ordered Hg0.5Cd0.5S0.5Te0.5 (No. 156), +1.5% axial strain in the [11-20] direction by DFT (LDA) (remark: without LO-TO splitting) -> highest optical phonon frequency at Γ 273 cm^-1
HgCd2STe2 (No. 44), +1.6% axial strain in the [001] direction by DFT-HSE06 -> calculated bandgap 0.61 eV
LiAg7 (Fm-3m), on the lattice of LiPd7 by DFT-PBEsol -> Voigt-Reuss-Hill Poisson ratio ν_VRH 0.366, polycrystalline longitudinal sound velocity 5.136 km s⁻¹, transverse acoustic velocity vT in polycrystalline form 2.359 km s⁻¹, θD^el 326.7 K
distrontium rhodate (Sr2RhO4) (No. 139), at 15 GPa by DFT-PBEsol -> volume per atom 12.3 Å³/atom
HfSSe (No. 156) by DFT (LDA) -> volume per atom 21.8 Å³/atom
tungsten tantalum telluride WTaTe4 (No. 187) by rev-vdW-DF2 -> formation energy -0.17 eV per atom
cobalt palladium silicide Co3PdSi4 (No. 146), at 4 GPa by PET-OMat-S (machine-learned potential) -> volume per atom 11.5 Å³/atom
LiAl3 intermetallic (No. 194) by DFT-PBE -> volume per atom 16.4 Å³/atom
rubidium platinum carbide Rb2PtC2 (No. 164) by DFT-r2SCAN -> length of lattice vector a 5.405 Å, lattice constant c 5.203 Å, D_calc 4.920 g cm⁻³, nearest-neighbor distance averaged over all atoms 2.165 Å; vs measured: a = 5.369, c = 5.224 Å (diffraction)
gallium antimonide (GaSb) (No. 123) by DFT-r2SCAN (remark: doubtful: it includes the strain energy of another functional's geometry) -> formation energy 0.26 eV per atom; vs measured: GaSb (F-43m): formation enthalpy = -41.8 kJ/mol (298 K)
tungsten tin telluride WSnTe4 (No. 156) by r2SCAN+rVV10 -> volume per atom 29.4 Å³/atom
ordered CsSnBr1.5I1.5 (No. 47), +0.75% isotropic strain within the (001) plane by HSE06@PBE -> calculated minimum direct band gap 1.022 eV; vs measured: unstrained CsSnBr1.5I1.5 (alloy, Pm-3m): band gap = 1.56 eV (diffuse reflectance)
ordered W0.5Mo0.5SSe (No. 156), (0001) plane strained biaxially by +1.5%, remaining dimensions unchanged by optB86b-vdW (remark: doubtful: it includes the strain energy of another functional's geometry) -> E(ε) − E(0) -0.725 meV per atom
tantalum ruthenium phosphide Ta3Ru3P2 (No. 6) by DFT-PBEsol -> formation energy -0.35 eV per atom
klockmannite copper monoselenide (No. 194), -2.4% isotropic strain within the (0001) plane by DFT (LDA) -> volume per atom 18.2 Å³/atom; vs measured: unstrained CuSe (P63/mmc): volume = 19.31 Å³/atom (diffraction)
ScGe2SbS5 (No. 156) by MACE-MPA-0 (machine-learned potential) (remark: doubtful: it includes the strain energy of another functional's geometry) -> formation energy -0.65 eV per atom